DFT results

Crystal, Space group, expt., Functional, Remark, Result
Cu2MoRh, "P4/mmm, tetragonal", -, DFT-PBEsol, without LO-TO splitting, highest zone-center phonon frequency 244 cm-1
RbI, F-43m, "RbI (rocksalt, Fm-3m): band gap 6.1 eV", DFT (r2SCAN), -, calculated smallest direct gap 4.384 eV